Compound; Symmetry; Case; Functional; Remark; Result; experiment
zinc oxide; P4₂/mmc, #131; -; DFT (PBE); doubtful; near-Fermi-level density of states (DOS, window half-width ≈ 0.2 eV) 0.044 states/eV per atom; -
trigonal tellurium; -; -1.6% axial strain in the [11̄00] direction; DFT (PBEsol); -; mean atomic volume 32 A^3/atom; unstrained Te (P3121): volume = 34.00 Å³/atom (diffraction)
Ga₄TeSe₂S; P3m1, #156; -; DFT (LDA); -; mean atomic volume 24 A^3/atom; -
Hg₂TeS; P4/mmm, #123; under 1 GPa; DFT (LDA); -; mean atomic volume 23 A^3/atom; -
LiPtAgGa; F4̄3m, #216; -; DFT (PBEsol); -; formation energy from the elements -0.4 eV per atom; -
Ga₂AlSbAs₂; Cm, #8; (001) biaxial strain, ε = -1%; DFT (r2SCAN); -; "reciprocal of the direction-averaged inverse hole effective mass 0.153 m_e; E_strain 2.067 meV/atom; mean in-plane stress (negative in compression) -1.315 GPa"; -
GeTiSe₄; Cmmm, #65; -; LAK; -; near-Fermi-level density of states (DOS, window half-width ≈ 0.2 eV) 0.246 states/eV per atom; -
GeO2; Pa-3; at 3 GPa; rigid-ion Morse (force field); -; lowest optical phonon frequency at Γ (imaginary shown as negative) 179.6 cm⁻¹; -
magnesium oxide; -; sheet; DFT (LDA); -; EA 2.2 eV; -
Ta₄MoC₅; R3̄m, #166; (101̄0) biaxial strain, ε = +0.75%; BLYP; -; near-Fermi-level density of states (DOS, window half-width ≈ 0.2 eV) 0.370 states/eV per atom; -
Ga₃Al₂InN₆; P31m, #157; -; DFT (LDA); -; reciprocal of the direction-averaged inverse hole effective mass 0.513 m_e; -
CoAl; P-6m2; -; DFT (PBE); -; "theoretical density 5.801 g/cm3; mean distance to the closest neighbouring atom 2.469 Å; lattice constant a 2.735 Å; lattice constant c 3.796 Å; average nearest-neighbor distance at the 12-coordinate Co site 2.602 Å"; CoAl (B2, Pm-3m): density = 6.14 g/cm³ (from lattice parameters)